compound & space group & system & functional & remark & result & experimental value \\
\hline
Sc$_2$GaAlO$_6$ & #146 & at a pressure of 2.5 GPa & GGA-PBEsol & doubtful & electron effective mass 0.81 electron masses & - \\
NiAuMg$_2$ & #123 & -0.5% isotropic strain within the (110) plane & PET-OMAD-S (machine-learned potential) & doubtful: it relaxed to a cell whose proportions differ from the given one's by over 8% & volume 15 Å³ per atom & - \\
FeB (iron monoboride) & #62 & uniaxially strained by +1% along [001] & GGA-PBE & - & density of states within about 0.2 eV of the Fermi level 0.784 states/eV per atom; spin polarisation near the Fermi level -75.39 %; largest spin moment on one atom 1.190 μB & unstrained FeB (Pnma): ordered moment = 1.1 μB (for Fe, 4 K, magnetisation) \\
Ta$_5$TiC$_6$ & #12 & +3% isotropic strain within the (001) plane & r²SCAN & - & lattice constant a 16.82 Å; lattice constant b 3.244 Å; lattice constant c 5.373 Å; density 12.38 g/cm³; mean distance to the nearest neighbour 2.244 Å; shortest distance from Ti to its first shell of neighbours 2.244 Å & - \\
Mg$_4$Zn$_4$S$_5$Se$_3$ & #160 & -3% (0001) biaxial strain, out-of-plane dimension fixed & GGA-PBEsol & - & electron effective mass 0.19 electron masses & - \\
TiAs & Fm-3m & - & PET-MAD-S 1.6 (machine-learned potential) & - & longitudinal speed of sound in a polycrystal 5.928 km/s; transverse speed of sound in a polycrystal 3.500 km/s; elastic Debye temperature 445.9 K & - \\
NbTaV2Si4 & Pmmm & on the lattice of HfTaV2Si4 & GGA-PBEsol & - & mean distance to the nearest neighbour 2.534 Å; mean distance from the Nb site to its 12 nearest neighbours 2.765 Å & - \\
TiWCoAl & #47 & - & PET-OMat-S (machine-learned potential) & - & bulk modulus 171 GPa & - \\
Cu$_2$O (dicopper oxide) & #224 & uniaxially strained by -3% along [111] & PBE+U & - & lowest optical phonon at the zone centre (negative if imaginary) 54.71 cm⁻¹ & - \\
InAl$_2$NAs$_2$ & #44 & - & r²SCAN & - & volume 20 Å³ per atom & - \\
SnSiO$_4$ & #31 & - & PBEsol+U & - & calculated smallest direct gap 2.058 eV & - \\
MgSO & #160 & - & optB86b-vdW & - & volume 15 Å³ per atom & - \\
gamma-SnF2 & P41212 & +1.5% uniaxial strain along [001] & PET-OMat-S (machine-learned potential) & - & volume 20 Å³ per atom & unstrained SnF2 (P212121): volume = 18.11 Å³/atom (diffraction) \\
HgTe (mercuric telluride) & #154 & at a pressure of 1 GPa & r²SCAN & without LO-TO splitting & highest zone-center phonon 172 cm⁻¹ & HgTe (zinc blende, F-43m): highest zone-centre phonon = 116 cm⁻¹ (film, 1.5 K, resonant Raman scattering) \\
Hf$_2$ZrNbO$_8$ & #25 & +1.6% isotropic strain within the (001) plane & PET-OMat-S (machine-learned potential) & - & volume 11 Å³ per atom & - \\
beta-titanium & - & - & revPBE & - & density of states within about 0.2 eV of the Fermi level 2.394 states/eV per atom; mean Fermi velocity 2.910 10⁵ m/s & - \\
Cd2SSe & P-4m2 & +1% uniaxial strain along [100] & GGA-PBE & - & calculated smallest direct gap 0.690 eV & - \\
Ga5AlN6 & R3 & -2.4% biaxial strain in the (0001) plane & GGA-PBEsol & - & calculated smallest direct gap 2.328 eV & - \\
ZrSiO$_4$ (zirconium orthosilicate) & #216 & -1.5% (110) biaxial strain, out-of-plane dimension fixed & B3LYP & - & calculated band gap 6.7 eV & unstrained ZrSiO4 (body-centred tetragonal, I41/amd): band gap = 6.5 eV (approximate experimental value) \\
HfTi$_3$O$_8$ & #65 & -1.5% isotropic strain within the (100) plane & GLLB-SC & - & hole mass (harmonic mean over directions) 2.313 m_e & - \\
C40 chromium disilicide & - & [0001] axis strained by +2.4%, remaining dimensions unchanged & r²SCAN & - & lowest optical phonon at the zone centre (negative if imaginary) 208.0 cm⁻¹ & - \\
Mn$_4$AuZn$_3$ & #123 & uniaxially strained by -1% along [100] & GGA-PBEsol & - & density of states within about 0.2 eV of the Fermi level 0.608 states/eV per atom; spin polarisation near the Fermi level -34.07 %; largest spin moment on one atom 3.784 μB & - \\
MnFeCo3Pt3 & R-3m & on the lattice of MnFeCo3Ni3 & GGA-PBE & - & magnetic moment 1.1 μB per atom & - \\
Ba$_2$CaNb$_3$O$_9$ & #65 & uniaxially strained by -1% along [100] & GGA-PBE & - & density of states within about 0.4 eV of the Fermi level 0.235 states/eV per atom & - \\
ZrSn$_3$O$_6$ & #123 & - & GGA-PBEsol & - & formation energy -1.9 eV per atom & - \\
ScRuGe & #189 & -1.2% isotropic strain within the (0001) plane & r²SCAN & - & volume 16 Å³ per atom & - \\
rock-salt hafnium mononitride & #225 & - & AM05 & - & density of states within about 0.2 eV of the Fermi level 0.293 states/eV per atom; mean Fermi velocity 11.30 10⁵ m/s & - \\
double perovskite LiLa$_2$RuO$_6$ & - & -0.75% isotropic strain within the (100) plane & GGA-PBE & not the ground state & lattice constant a 5.564 Å; lattice constant b 5.734 Å; lattice constant c 9.543 Å; density 6.402 g/cm³; mean distance to the nearest neighbour 2.068 Å; shortest distance from Ru to its first shell of neighbours 1.965 Å & LiLa2RuO6 (P21/c): a = 5.553, b = 5.601 Å (295 K, powder X-ray diffraction, on the paper's own axes) \\
Fe$_3$Co & #65 & - & LDA & - & magnetic moment 2.0 μB per atom & Fe0.75Co0.25 (alloy, Im-3m): saturation moment per atom = 2.45 μB (magnetization) \\
LaOs$_3$Pb$_2$ & #191 & at a pressure of 3 GPa & GGA-PBEsol & - & density of states within about 0.2 eV of the Fermi level 1.282 states/eV per atom & - \\
PbCdS2 & P-6m2 & - & rVV10 & - & formation energy -0.4 eV per atom & - \\
α-mercury(II) iodide & #137 & +2.4% isotropic strain within the (001) plane & PBE+D3(BJ) & - & lattice constant a 4.517 Å; lattice constant c 11.91 Å; density 6.210 g/cm³; mean distance to the nearest neighbour 2.843 Å; shortest distance from I to its first shell of neighbours 2.843 Å; longest distance from I to its first shell of neighbours 2.843 Å & unstrained HgI2 (red, HgI2 type (C13), P42/nmc): a = 4.36, c = 12.36 Å; unstrained HgI2 (α, P42/nmc): density = 6.36 g/cm³ \\